Computed values

* Cu3ZrO5 in P63/mmc: DFT-r2SCAN density ρ 5.26 g/cm³, formation energy ΔEcp relative to the most competing phases 331 meV/atom, E_coh 4.94 eV atom⁻¹, density of states at the Fermi level 0.52 per eV per atom
* Ba2Ge2Bi in P21/m: DFT-r2SCAN density ρ 5.61 g/cm³, formation energy ΔEcp relative to the most competing phases 95 meV/atom, E_coh 3.54 eV atom⁻¹
* Mo3PN4 in P-31m: r²SCAN+rVV10 mean atomic volume 11.2 Å3/atom
* Ni3Ti2ZrAs in Cmcm: the learned potential PET-OMATPES, at its own relaxed structure and not DFT's volume V after geometry optimisation with a machine-learned force field 14.67 Å3/atom, formation energy from a machine learning potential at its own optimized geometries -0.487 eV atom⁻¹, formation energy with respect to competing phases, with relaxations and energies from the same ML interatomic potential 253 meV/atom
* silicon pyrophosphate (SiP2O7) in C2/c: DFT-r2SCAN mean atomic volume 10.5 Å3/atom [experiment: SiP2O7 (P21/c): volume 11.01 Å³/atom (diffraction)]
* LaTiN2 in P4/nmm, double counting: fixed, bands: r2scan, kelvin: 600: r²SCAN+DMFT at 600 K with a fixed double counting magnetic-ion contribution to the states at the poorer edge of the DMFT gap (0 if there is no gap or a wide band sets it) 0.00 %
* CrTi2O6 in P42/mnm: r²SCAN+U density ρ 4.44 g/cm³, formation energy ΔEcp relative to the most competing phases 52 meV/atom
* BiCdLi in Pnma, start: HSE06: G₀W₀@HSE06 with spin-orbit coupling energy margin of the class assignment at the G0W0 level 0.43 eV, signed inversion gap at the G0W0 level (negative when bands are inverted) -0.43 eV, lasting inversion energy from one-shot GW -0.43 eV
* MnCrTiC in P4/mmm: DFT-PBEsol mean atomic volume 10.8 Å3/atom
* Al4CoFe3 in I4/mmm: DFT-r2SCAN elastic shear modulus 100 GPa, elastic modulus (E) 243 GPa
* PbBiFeMoO6F in Cc, (31-2) surface: r²SCAN+rVV10 (remark: may be polar) surface formation energy 0.35 J m-2
* Cu2BaO3 in I41/amd: r²SCAN+U density ρ 6.01 g/cm³
* Mg3BiAs2P in C2/m: r²SCAN+rVV10 total magnetic moment per atom 0.00 μB/atom
* In2Hf2Se12P2 in P-1: r²SCAN+rVV10 density ρ 5.65 g/cm³, formation energy ΔEcp relative to the most competing phases 68 meV/atom, E_coh 3.93 eV atom⁻¹
* Ba2AsN3 in Cmcm: DFT-HSE06 calculated energy gap 2.66 eV
* Hg4Te3S in P-43m: r²SCAN+rVV10 mean atomic volume 32.3 Å3/atom
* GaZn2AgS4 in Pmn21: DFT-HSE06 calculated smallest direct gap 2.90 eV
* Fe4MoTi in F-43m: DFT-r2SCAN mean atomic volume 13.1 Å3/atom
* cubic MoBaO3: DFT-r2SCAN minimum optical phonon frequency at q = 0 143 1/cm, maximum zone-center phonon frequency without the nonanalytic correction 515 1/cm
* Bi4In3HgLi in P-43m, (211)-oriented surface: r²SCAN+rVV10 surface formation energy 0.47 J m-2
* SnIn4Co2Zr4 in P2/m: DFT-r2SCAN density ρ 7.88 g/cm³, formation energy ΔEcp relative to the most competing phases 22 meV/atom, E_coh 4.51 eV atom⁻¹, density of states at the Fermi level 0.28 per eV per atom
* Sn7Ge3 in P21: DFT-r2SCAN total magnetic moment per atom 0.00 μB/atom
* Mn3Y2Si in R-3m, (0001)-oriented surface: DFT-r2SCAN surface formation energy 1.26 J m-2
* Al3Ru2Mn in P-3m1: DFT-r2SCAN E_form -0.68 eV atom⁻¹